First-principles data

| crystal | symmetry | system | theory | remark | result | experimental value |
|---|---|---|---|---|---|---|
| c-boron nitride | - | - | PBEsol0 | - | volume per atom 6 Å3/atom | volume = 5.91 Å³/atom (diffraction) |
| Ga₅AlAs₆ | P3m1, no. 156 | - | DFT-PBEsol | - | volume per atom 23 Å3/atom | - |
| Sr₂Co₃Ge | R3̄m, no. 166 | - | DFT-PBEsol | - | crystal density 6.972 g/cm³; average nearest-neighbour interatomic distance 2.718 Å; lattice parameter a 5.321 Å; length of lattice vector c 12.37 Å; Co-site bond length averaged over the 12 nearest neighbours 2.841 Å | - |
| Pb3ZnSTe2Se | Pm | +1.2% uniaxial strain along [001] | DFT (r2SCAN) | - | volume per atom 32 Å3/atom | - |
| SiSbSe₃ | R3̄, no. 148 | - | SevenNet-0+D3(BJ) (machine-learned potential) | - | volume per atom 25 Å3/atom | - |
| Al₅N₂P₃ | R3m, no. 160 | - | PET-MAD-S 1.6+D3(BJ) (machine-learned potential) | - | G_VRH 60.36 GPa; Hill-averaged Young's modulus 153.4 GPa; elastic stiffness c11 180.8 GPa; elastic stiffness c12 59.20 GPa; elastic stiffness c13 68.58 GPa; elastic stiffness c33 264.9 GPa | - |
| HfMoGe | Pnma | - | r2SCAN+D3(BJ) | - | electronic density of states near the Fermi level (within about 0.4 eV) 0.411 states/eV per atom | - |
| Zr₂Se | P6₃/mmc, no. 194 | +1.5% biaxial strain in the (11-20) plane | DFT (LDA) | without LO-TO splitting | highest-frequency Γ mode without LO–TO splitting 240 cm⁻¹ | - |
| hafnium silicate | P6₃mc, no. 186 | - | DFT (r2SCAN) | - | frequency of the lowest Γ-point optical mode (negative values denote imaginary frequencies) 15.14 cm⁻¹ | - |
| Sr2CuO3 | Immm | +2% biaxial strain in the (010) plane | DFT (LDA) | - | electronic density of states near the Fermi level (within about 0.2 eV) 0.120 states/eV per atom; E_strained − E_unstrained 7.673 meV atom⁻¹; mean in-plane stress σ_∥ (positive = tensile) 4.209 GPa | - |
| Ba4AsSe2Br | P2/m | on the lattice of Ba4AsSe2Cl | DSH | - | calculated band gap E_g 1.5 eV | - |
| ordered Mg₀.₇₅Cd₀.₂₅Ge₂ | R3̄m, no. 166 | - | PBEsol+D3(BJ) | doubtful: it includes the strain energy of another functional's geometry | E_mix (ref. MgGe₂ and CdGe₂, both R3̄m) 5.203 meV atom⁻¹ | - |